{"formula": "Bi2Te2S", "sg": "R-3m", "case": "two-dimensional (2D) nanosheet, 2-layer-thick film", "xc": "PBEsol+D3(BJ)", "ionization energy [eV]": 5.18}
{"formula": "Bi3SbTe6", "sg": "Pm", "case": "two-dimensional (2D) nanosheet, 1L nanosheet", "xc": "PBE+D3", "remark": "doubtful", "ionization energy [eV]": 4.47}
{"formula": "ZnHgSe2(11-20)", "sg": "P3m1", "case": "6.2 Å thick layer", "xc": "DFT (PBE)", "ionization energy [eV]": 5.66}
{"formula": "GaLaSrO4(100)", "sg": "I4mm", "case": "3.8 Å thick layer", "xc": "DFT (PBEsol)", "ionization energy [eV]": 4.64}
{"formula": "Bi2Ca4O(100)", "sg": "I4/mmm", "case": "9.4 Å thick layer", "xc": "r2SCAN meta-GGA", "ionization energy [eV]": 3.09}
{"formula": "PbSb2O6-type CaSb2O6", "sg": "P-31m", "case": "(11-20) surface, 7.9 Å film", "xc": "DFT (PBE)", "ionization energy [eV]": 7.02}
{"formula": "Te5Se", "sg": "P2", "case": "(100) surface, 17.4 Å film", "xc": "DFT (PBE)", "ionization energy [eV]": 4.99}
{"formula": "HgCdTe2(110)", "sg": "Pmc21", "case": "8.0 Å thick layer", "xc": "r2SCAN meta-GGA", "ionization energy [eV]": 5.34}
{"formula": "ZrO2", "sg": "Pca21", "case": "(100) surface, 5.3 Å film", "xc": "HSE06@PBE", "ionization energy [eV]": 8.55}
{"formula": "Al4P3As(11-20)", "sg": "R3m", "case": "5.9 Å thick layer", "xc": "DFT (PBEsol)", "ionization energy [eV]": 5.51}
{"formula": "FeC2N2Te2", "sg": "C2/m", "case": "two-dimensional (2D) nanosheet, 2-layer-thick film", "xc": "HSE06 hybrid DFT", "remark": "doubtful", "ionization energy [eV]": 5.03}
{"formula": "Sb2GaP2As", "sg": "Cm", "case": "two-dimensional (2D) nanosheet, 1L nanosheet", "xc": "PBEsol+D3(BJ)", "remark": "doubtful", "ionization energy [eV]": 4.04}
{"formula": "BiLiSeTe(100)", "sg": "Pmn21", "case": "6.7 Å thick layer", "xc": "rev-vdW-DF2", "ionization energy [eV]": 5.06}
{"formula": "InKTe2(101)", "sg": "I4/mcm", "case": "11.3 Å thick layer", "xc": "HSE06@PBE", "ionization energy [eV]": 5.27}
{"formula": "Ga2Te5(100)", "sg": "I4/m", "case": "11.8 Å thick layer", "xc": "r2SCAN+D3(BJ)", "ionization energy [eV]": 5.65}
{"formula": "SnGeSi4", "sg": "P3m1", "case": "(11-20) surface, 6.1 Å film, hydrogen-capped", "xc": "r2SCAN meta-GGA", "ionization energy [eV]": 4.94}
{"formula": "InGa2P2As(010)", "sg": "Imm2", "case": "12.0 Å thick layer", "xc": "DFT (PBEsol)", "ionization energy [eV]": 5.03}
{"formula": "Al3GaAs3Sb(010)", "sg": "Cm", "case": "4.1 Å thick layer", "xc": "PBE+D3(BJ)", "ionization energy [eV]": 5.25}
{"formula": "Pb4GeSeTe4", "sg": "R3m", "case": "(11-20) surface, 4.4 Å film", "xc": "DFT (PBE)", "ionization energy [eV]": 4.64}
{"formula": "Sb2S3", "sg": "R-3m", "case": "two-dimensional (2D) nanosheet, 2-layer-thick film", "xc": "HSEsol", "ionization energy [eV]": 5.92}
{"formula": "wurtzite GaSb", "sg": "P63mc", "case": "(10-10) surface, 11.4 Å film", "xc": "DFT (PBEsol)", "ionization energy [eV]": 4.50, "lab value": "GaSb (F-43m): ionisation energy 4.76 eV"}
{"formula": "SnGe4Te5(010)", "sg": "Cm", "case": "8.4 Å thick layer", "xc": "DFT (PBE)", "ionization energy [eV]": 4.50}
{"formula": "GaInNAs(11-20)", "sg": "P3m1", "case": "3.8 Å thick layer", "xc": "DFT (PBE)", "ionization energy [eV]": 5.29}
{"formula": "GaInAsSb(11-20)", "sg": "R3m", "case": "4.4 Å thick layer", "xc": "DFT (PBE)", "ionization energy [eV]": 5.04}
{"formula": "CuPt-ordered InGaP2", "sg": "R3m", "case": "(11-20) surface, 8.1 Å film", "xc": "PW91", "ionization energy [eV]": 5.20}
{"formula": "InAgSTe(11-20)", "sg": "R3m", "case": "4.0 Å thick layer", "xc": "DFT (PBE)", "ionization energy [eV]": 5.79}
{"formula": "beta-GaSe", "sg": "P63/mmc", "case": "two-dimensional (2D) nanosheet, 4-layer-thick film", "xc": "HSE06 hybrid DFT", "ionization energy [eV]": 5.66, "lab value": "GaSe (P-6m2): ionisation energy 5.4 eV (ultraviolet photoemission in ultrahigh vacuum)"}
{"formula": "PNbS4(100)", "sg": "I-4", "case": "8.4 Å thick layer", "xc": "DFT (PBEsol)", "remark": "doubtful: the cells may differ in a second way, such as a distortion that only some of them made, so their differences needn't come from the stated change", "ionization energy [eV]": 5.87}
{"formula": "NaLaTe2", "sg": "R-3m", "case": "(10-10) surface, 5.3 Å film", "xc": "r2SCAN meta-GGA", "ionization energy [eV]": 4.70}
{"formula": "rutile TiO2(100)", "sg": "P42/mnm", "case": "4.6 Å thick layer", "xc": "DFT (PBE)", "ionization energy [eV]": 7.96, "lab value": "TiO2 (P42/mnm): ionisation energy 8.2 eV ((110) face)"}
{"formula": "In2BAs3(100)", "sg": "Imm2", "case": "5.9 Å thick layer", "xc": "DFT (PBEsol)", "ionization energy [eV]": 4.84}
{"formula": "Zn2SSe(11-20)", "sg": "P3m1", "case": "3.9 Å thick layer", "xc": "DFT (PBE)", "ionization energy [eV]": 6.15}